We ran PBEsol on HgMg2Zn2SeTe4 (space group Cm) and found that its volume is 30.1 A^3/atom.
We ran r²SCAN on CsYHgSe3 (space group Cmcm) (-0.75% uniaxial strain along [010]) and found that its volume is 31.8 A^3/atom. Experimentally, unstrained CsYHgSe3 (Cmcm) has a volume of 30.65 Å³/atom (153 K, diffraction).
When SnGe5C2 (space group Pmm2) is calculated with GFN1-xTB (tight binding), the volume is 18.6 A^3/atom.
When Ag₂Au₆CaSr₃ (space group F222, #22) (at 1 GPa) is calculated with PBEsol, the volume is 23.7 A^3/atom.
When Pd₂RuSi₄ (space group R-3m, #166) is calculated with LDA, the volume is 15.0 A^3/atom.
We ran rev-vdW-DF2 on W₂N₃Cl₃ (space group Pm, #6) and found that its volume is 16.8 A^3/atom.
We ran PET-OMAD-S (machine-learned potential) on RuB (ruthenium monoboride) (space group P-6m2, #187) ([11-20] axis strained uniaxially by +1.6%) and found that its volume is 10.0 A^3/atom.
We ran PBEsol on AgGaSe₂ (silver selenogallate) (space group Fdd2, #43) and found that its volume is 24.3 A^3/atom. In the lab, AgGaSe2 (I-42d) shows a volume of 24.42 Å³/atom (diffraction).
We ran PBEsol on Bi₂ZrTi₃P₂ (space group P3m1, #156) (P3m1-ordered, unlike-pair fraction 27%) and found that its volume is 19.0 A^3/atom.
When Mo₃Ti (space group Fm-3m, #225) (under biaxial strain of +1% in the (111) plane) is calculated with PBEsol, the volume is 15.4 A^3/atom.
When Sn4TiS4Se6 (space group P3m1) is calculated with r2SCAN+D3(BJ), the volume is 24.2 A^3/atom.
When PtIrNi₆ (space group P4/mmm, #123) is calculated with r²SCAN, the volume is 11.8 A^3/atom.
When Zn₄AuAgRh₆ (space group I4/mmm, #139) is calculated with PBEsol, the volume is 13.9 A^3/atom.
When MgSe (magnesium selenide) (space group R-3m, #166) is calculated with r2SCAN+D3(BJ), the volume is 28.6 A^3/atom.
When La3PdGa5 (space group P-62m) is calculated with PBEsol, the volume is 21.8 A^3/atom.
When Li4TiS4 (space group I-42m) is calculated with HSE06, the volume is 20.5 A^3/atom.
We ran LDA on Sb (elemental antimony) (space group P4/mmm, #123) and found that its volume is 27.9 A^3/atom. When Sb (R-3m) is measured, the volume is 30.21 Å³/atom (299 K, diffraction).
When Ni₂PtFeMn₂ (space group P4mm, #99) is calculated with r²SCAN, the volume is 12.9 A^3/atom.
When Al₆C₃N₂ (space group R-3m, #166) is calculated with HSE06, the volume is 11.2 A^3/atom. When it is measured, the volume is 11.08 Å³/atom (diffraction).
We ran r²SCAN on Sn₄Ge₁₀SiC (space group P1, #1) (under biaxial strain of -2.25% in the (001) plane) and found that its volume is 23.1 A^3/atom.
When SnAlAuSe₄ (space group C2, #5) (ordered variant in C2) is calculated with PBEsol, the volume is 25.9 A^3/atom.
When Al₄CoNi₂ (space group R-3m, #166) is calculated with r²SCAN, the volume is 14.4 A^3/atom.
When Al₃NiPt₂Zr₂Hf (space group Cm, #8) is calculated with r²SCAN, the volume is 17.0 A^3/atom.
When VAuF₆ (space group R-3, #148) ([0001] axis strained uniaxially by +3%) is calculated with HSE06, the volume is 16.2 A^3/atom.
We ran PBEsol on Cu₂BeGeO₄ (space group I-4, #82) and found that its volume is 10.1 A^3/atom.
When VGa₂Mn₃O₈ (space group C2/m, #12) is calculated with PBE+U, the volume is 11.4 A^3/atom.
When Be₃CdS₃Te (space group R3m, #160) is calculated with N12, the volume is 18.1 A^3/atom.
We ran HSE06 on Pb₅Ge₆C (space group Pm, #6) and found that its volume is 25.2 A^3/atom.
When Ti₂SiN (space group R-3m, #166) is calculated with r2SCAN+SOC, the volume is 12.5 A^3/atom.
We ran r2SCAN+rVV10 on CuSrBaO₂F₂ (space group Cmcm, #63) and found that its volume is 15.4 A^3/atom.
When HgAg₂SiSTe₃ (space group Cm, #8) is calculated with PBEsol, the volume is 28.1 A^3/atom.
When Ag₆Au₂P (space group Immm, #71) is calculated with PBEsol, the volume is 16.5 A^3/atom.